Ti6CN5 [C2/m] was studied in r2SCAN meta-GGA (remark: doubtful: it includes the strain energy of another functional's geometry), where its enthalpy of formation equals -1.8 eV atom⁻¹. BaCaO6Pb2 [P4/mmm, #123] was studied in SevenNet-l3i5 (machine-learned potential), where its enthalpy of formation equals -1.6 eV atom⁻¹. Within RPBE, BaPb3Al2Nb2O12 [I4mm] (remark: doubtful) is found to have a m_e* of 0.43 m_e. Within DFT (PBE), CO2 [I-4m2, #119] is found to have an enthalpy of formation of -0.9 eV atom⁻¹. SnSi6C3 [Cm] (at 6 GPa) was studied in DFT (PBE), where its density of states within about 0.2 eV of the Fermi energy equals 0.205 states/eV per atom. alpha-GeTe [R3m] was studied in r2SCAN+rVV10, where its single-crystal elastic constant C33 equals 40.76 GPa, its single-crystal elastic constant C44 equals 34.38 GPa, its VRH Poisson's ratio equals 0.193, its longitudinal acoustic velocity (polycrystalline average) equals 3.505 km s⁻¹, its transverse wave speed c_T in a polycrystalline solid equals 2.162 km s⁻¹ and its Debye temperature from elastic wave velocities equals 236.3 K. In the lab, it shows a Poisson's ratio of 0.25 (rhombohedral, ceramic, 300 K, derived from ultrasonic sound velocities), a longitudinal speed of sound of 3.384 km/s (rhombohedral, ceramic, 300 K, ultrasonic flaw detector), a transverse speed of sound of 1.959 km/s (rhombohedral, ceramic, 300 K, ultrasonic flaw detector) and a Debye temperature of 166 K (calorimetric, low-temperature limit). Within DFT-LDA, SSeTa [P3m1, #156] is found to have a density of states within about 0.2 eV of the Fermi energy of 0.501 states/eV per atom and an average Fermi velocity of 5.311 10⁵ m/s. half-Heusler BiNiY was studied in revPBE (remark: without LO-TO splitting), where its maximum zone-center phonon frequency (no LO-TO splitting) equals 179 cm^-1. Co3Ni2Ru [P-3m1, #164] was studied in rev-vdW-DF2, where its enthalpy of formation equals 0.1 eV atom⁻¹. Within PET-OMat-S (machine-learned potential), Ag3AsCa3P2 [P-62c, #190] is found to have a transverse wave speed c_T in a polycrystalline solid of 2.712 km s⁻¹ and a Debye temperature from elastic wave velocities of 326.3 K. FeMnPt2 [Pmmm, #47] was studied in optB86b-vdW, where its net magnetic moment μ equals 0.0 μ_B/atom. Within DFT (PBE), IrMoSi [F-43m, #216] (at the lattice parameters of MoCoSi) is found to have a lowest zone-centre optic mode frequency (negative when imaginary) of 320.0 cm^-1. Within PET-OMat-S (machine-learned potential), Co3FeMnPt3 [Pmmm, #47] (remark: without LO-TO splitting) is found to have a maximum zone-center phonon frequency (no LO-TO splitting) of 249 cm^-1. Within PET-OMat-S (machine-learned potential), CCrHf [P3m1, #156] is found to have a single-crystal elastic constant C44 of 40.81 GPa, a VRH Poisson's ratio of 0.317, a longitudinal acoustic velocity (polycrystalline average) of 4.815 km s⁻¹, a transverse wave speed c_T in a polycrystalline solid of 2.492 km s⁻¹ and a Debye temperature from elastic wave velocities of 353.4 K. rock salt NZr [Fm-3m, #225] was studied in DFT (PBE), where its density of states within about 0.2 eV of the Fermi energy equals 0.336 states/eV per atom, its average Fermi velocity equals 10.11 10⁵ m/s, its isotropic shear modulus μ (Hill approximation) equals 154.4 GPa, its Young's modulus (Voigt–Reuss–Hill average) equals 384.9 GPa, its single-crystal elastic constant C11 equals 544.1 GPa and its single-crystal elastic constant C12 equals 106.9 GPa. In experiments on it, the shear modulus is 159 GPa (NaCl type), the Young's modulus is 510 GPa (fcc), the C11 is 471 GPa (295 K, neutron scattering) and the C12 is 88 GPa (rock salt). Within DFT (PBE), CaNi2Ga3 [Cmcm] is found to have a unit cell dimension a of 9.781 angstrom, a cell parameter along the b axis of 7.891 angstrom and a length of lattice vector c of 5.159 angstrom. Al4N8Sc3Y [R-3m, #166] was studied in rev-vdW-DF2, where its hole effective mass (harmonic mean over directions) equals 0.468 m_e. Within DFT (PBEsol), kyanite (Al2O5Si) [P-1, #2] (uniaxially strained by -3% along [001]) is found to have a hole effective mass (harmonic mean over directions) of 2.547 m_e, an elastic strain energy of 8.207 meV/atom and a uniaxial stress (+ tensile, − compressive) of -9.156 GPa. B8MnV [P2/m, #10] was studied in DFT (PBE), where its mean atomic volume equals 7 Å3/atom. Within HSE06@PBE, an isolated sheet of BP is found to have an ionization potential (IP) of 5.3 eV. Within GLLB-SC, ordered Sc0.75Al0.25N [P-43m, #215] (uniaxially strained by -1.5% along [110]) is found to have a m_e* of 0.44 m_e. O6PbSr2Zr [P4/mmm, #123] was studied in MACE-MPA-0 (machine-learned potential), where its compression modulus equals 131 GPa. BaO6SrZr2 [P4/mmm, #123] (at the lattice parameters of BaSrTi2O6) was studied in DFT (PBEsol), where its m_e* equals 0.43 m_e. Ga2S2Se [P-3m1, #164] was studied in PBE+D3(BJ), where its density of states within about 0.2 eV of the Fermi energy equals 0.388 states/eV per atom.